Simulation summary

compound & space group & system & functional & calculated minimum direct energy gap [eV] & measured \\
\hline
magnesium germanium nitride & P3m1 & (11-20) slab, slab thickness = 6.5 Å & PBE+D3(BJ) & 0.987 & MgGeN2 (Pna21): band gap 4.28 eV (film, optical transmittance) \\
cassiterite (tin dioxide) & - & (001) slab, slab thickness = 4.8 Å & PW91 & 0.829 & bulk SnO2 (P42/mnm): band gap 3.47 eV (298 K) \\
SnSSe & P3m1 & - & PBE0@PBE & 2.256 & - \\
HfSSe & P3m1 & sheet, 2 layers & PBE+D3(BJ) & 1.559 & - \\